DFT results

We ran HSE06 on TiPtHg (P4/nmm) (+2.4% shear strain between [100] and [001]) (remark: without LO-TO splitting) and found that its ω_max(Γ) is 266 cm-1.

When Zr2N2Te (P63/mmc) (+1% biaxial strain in the (0001) plane) is calculated with PBEsol, the DOS near EF (about ±0.2 eV) is 0.116 states/eV per atom, the strain energy per atom is 2.981 meV per atom and the avg. in-plane stress (+ = tension) is 2.857 GPa.

We ran MACE-MPA-0 (machine-learned potential) on CaCu2O3 (Cmmm) and found that its atomic volume is 12 Å3/atom.

When CdF2 (Fm-3m) is measured, the smallest direct gap is 8.4 eV. When fluorite CdF2 (No. 225) is calculated with DD-r2SCANH, the theoretical direct band gap is 8.013 eV.

When ordered MgSe0.2Te0.8 (No. 119) ((001) in-plane biaxial strain of -2%) is calculated with HSEsol, the theoretical band gap is 2.9 eV.

When HfIrCuSn (No. 119) is calculated with HSE06, the theoretical direct band gap is 1.395 eV.

We ran r2SCAN on AlY2Sc (P4/mmm) and found that its DOS near EF (about ±0.2 eV) is 1.123 states/eV per atom, its Fermi-surface average of vF is 2.425 10⁵ m/s, its directionally averaged bare plasma frequency is 3.013 eV, its bare in-plane plasma frequency ωp,ab is 3.065 eV, its ħω_p,c is 2.906 eV and its orientationally averaged ρλ figure of merit is 16.67 10⁻¹⁶ Ω m².

Experimentally, AlTaO4 (C2/m) has a volume of 11.73 Å³/atom (diffraction). We ran HSE06 on AlTaO4 (F-43m) and found that its atomic volume is 24 Å3/atom.

When Mn2Fe (C2/c) is calculated with PET-OMat-S (machine-learned potential), the shear modulus (VRH average) is 111.1 GPa, the Hill Young's modulus EH is 262.8 GPa, the νH is 0.182, the isotropic aggregate VP is 5.744 km/s, the polycrystalline shear wave velocity is 3.579 km/s and the elastic Debye temperature θD is 535.0 K.

When Co6ZnGaSn4 (No. 191) (fixed Co6ZnGaGe4 cell) is calculated with HSE12s, the DOS near EF (about ±0.4 eV) is 0.336 states/eV per atom, the degree of spin polarisation around EF is -22.17 % and the max. atomic spin moment ms is 1.863 μB.

When Ba3PdAs4 (No. 71) is calculated with r2SCAN, the wavenumber of the lowest-lying optical phonon at the Brillouin zone centre (negative if imaginary) is 52.06 cm-1.

When CrCu4 (C2/m) is calculated with MACE-MPA-0 (machine-learned potential), the highest Γ-point phonon frequency of the simulation cell is 241.0 cm-1.